InScYN3 [P3m1, #156], (11-20) surface, slab thickness = 5.0 Å / DFT (PBE) / theoretical minimum direct energy gap: 0.425 eV
BN, (110)-oriented film, film thickness ~9 Å / DFT (PBEsol) / theoretical minimum direct energy gap: 2.619 eV
Sn2MgO3 [P21/m, #11] / PBE0@PBE / theoretical minimum direct energy gap: 3.407 eV
InS [C2/m, #12], two-dimensional (2D) nanosheet, 5 monolayers / PBE+D3(BJ) / theoretical minimum direct energy gap: 1.368 eV [measured: bulk InS (orthorhombic, Pnnm): smallest direct gap 2.58 eV (single crystal, 10 K, optical absorption)]